Calculations on UPd2Si2 (I4/mmm) with GGA-PBEsol yield a density of states within about 0.4 eV of the Fermi level of 1.488 states/eV per atom, a shear modulus (Hill average) of 64.42 GPa, a Young's modulus (Hill average) of 170.9 GPa, a largest spin moment on one atom of 1.855 μB, a Poisson's ratio (Hill average) of 0.327 and a longitudinal speed of sound in a polycrystal of 4.935 km/s. As measured, it has an ordered moment of 1.9 μB (ThCr2Si2 type, for U, 8 K, elastic neutron scattering).

With r²SCAN, we obtain for rhombohedral Al4C3 (R-3m) (+3.6% shear strain between [1-100] and [11-20]) (remark: doubtful) a mean electron effective mass of 0.34 electron masses.

With SOGGA, we obtain for VTiTaO$_{6}$ (P4$_{2}$nm) a largest spin moment on one atom of 1.562 μB.

With GGA-PBEsol, we obtain for TiCo$_{7}$ (P$\bar{6}$m2) (+1.5% biaxial strain in the (0001) plane) (remark: doubtful) a volume of 11.0 Å³ per atom.

With HSE06, we obtain for Lu$_{2}$Zn$_{3}$Si (Fmmm) a volume of 18.8 Å³ per atom.

With r²SCAN, we obtain for Ca$_{4}$SbAsBr$_{2}$ (I$\bar{4}$m2) a bulk modulus of 31 GPa.

With GGA-PBEsol, we obtain for ZnCd$_{4}$S$_{4}$Se (P1) a calculated band gap of 1.01 eV.

With HSE06, we obtain for NaSr$_{2}$Fe$_{2}$N$_{3}$ (C2/c) (-4.5% uniaxial strain along [100], other dimensions held) a calculated smallest direct gap of 1.750 eV and a largest spin moment on one atom of 3.003 μB.

Calculations on SrRh4P3 (P4/mmm) (+3.6% shear strain between [110] and [001]) with HSE06 yield a calculated band gap of 0.00 eV.

Calculations on WNi$_{8}$ (I4/mmm) (+2.4% uniaxial strain along [100]) with HSE06 yield a calculated band gap of 0.00 eV.

Calculations on Sc$_{3}$HfCd$_{4}$ (P4/mmm) with BLYP yield a volume of 22.8 Å³ per atom.

Calculations on chalcopyrite cadmium silicon diarsenide with AM05 yield a calculated smallest direct gap of 0.606 eV. Measurements on it find a band gap of 1.6 eV.

With GGA-PBEsol, we obtain for Co$_{5}$Ni$_{2}$Si$_{2}$Ge$_{2}$ (P3m1) a lattice constant a of 3.848 Å, a lattice constant c of 9.717 Å, a density of 8.174 g/cm³, a mean distance to the nearest neighbour of 2.310 Å, a shortest distance from Si to its first shell of neighbours of 2.236 Å and a longest distance from Si to its first shell of neighbours of 2.615 Å.

Calculations on Co$_{2}$Pt$_{7}$ (Fmmm) with EAM (force field) (remark: without LO-TO splitting) yield a highest zone-center phonon frequency of 217 cm⁻¹.

With r²SCAN, we obtain for KAuCl4 (P2_1/c, No. 14) (remark: doubtful) a hole mass (harmonic mean over directions) of 2.955 m_e.

With r²SCANh, we obtain for C$_{3}$H$_{9}$ClPb (P2$_{1}$/m) a calculated smallest direct gap of 5.008 eV.